Computed values

compound  symmetry  system  method  remark  result  measured
LiTlOS  P4/nmm, No. 129  -  vdW-DF-cx  doubtful: the cell is unstable against strain in DFT  c11 102.1 GPa; c12 44.55 GPa; c13 34.68 GPa; c33 68.77 GPa; c44 -98.63 GPa  -
ZrHf2CN2  Pm, No. 6  -  GGA-PBEsol  -  density of electronic states g(E) within roughly 0.4 eV on either side of the Fermi level 0.269 states/eV per atom  -
TiGeSi2N4O2  P1  +1.2% uniaxial strain along [010]  MACE-MPA-0 (machine-learned potential)  -  average volume per atom 13.6 Å^3/atom  -
ordered Mg0.75Zn0.25O  Pm-3m, No. 221  -  GGA-PBE  -  theoretical min. direct gap 3.199 eV  -
ZnAg6Si  Pmm2, No. 25  -  GGA-PBE  -  formation energy from the elements 0.06 eV/atom  -
L10 FeNi  P4/mmm, No. 123  ε = +1.5% along [001], all other strain components zero  EAM (force field)  -  energy difference ΔE with respect to the unstrained lattice 2.932 meV per atom; uniaxial tensile stress (negative in compression) 5.852 GPa  -
zinc-blende AlP  -  -  HSE06@PBE  -  theoretical E_gap 2.31 eV  band gap 2.4 eV (cubic, 298 K)
MoTiSr2O6  I4/m, No. 87  -  rSCAN  doubtful: it includes the strain energy of another functional's geometry  formation energy from the elements -3.08 eV/atom  -
Ni2Ge  Pnma  -  GGA-PBE  -  formation energy from the elements -0.29 eV/atom  formation enthalpy -26.3 kcal/mol (298 K)
β-tridymite SiO2  -  -0.8% [0001] uniaxial strain  non-SCC DFTB (tight binding)  without LO-TO splitting  highest-frequency Γ mode without LO–TO splitting 1284 1/cm  unstrained SiO2 (rutile (stishovite), P42/mnm): highest zone-centre phonon 967 cm⁻¹ (Raman scattering)
ReMoS3Se  -  freestanding sheet, uniaxial Δa/a0 = +0.75%, with a the shortest lattice vector  r²SCAN  -  theoretical E_gap 0.00 eV  -
zinc-blende Si0.5Ge0.5  -  -  GGA-PBEsol  -  theoretical min. direct gap 1.622 eV  -
YSc2N3  Immm  -  rev-vdW-DF2  without LO-TO splitting  highest-frequency Γ mode without LO–TO splitting 554 1/cm  -
Pb5C4Ge  P3m1  at 2 GPa  GGA-PBEsol  -  density of electronic states g(E) within roughly 0.2 eV on either side of the Fermi level 0.229 states/eV per atom  -
TiSiCSn  Pmm2, No. 25  -  GGA-PBEsol  -  net magnetic moment μ 0.25 μ_B/atom  -
Cu3NiRu  I4mm, No. 107  (110)-plane biaxial strain: -2.4%  DFT-LDA  -  density of electronic states g(E) within roughly 0.2 eV on either side of the Fermi level 1.004 states/eV per atom  -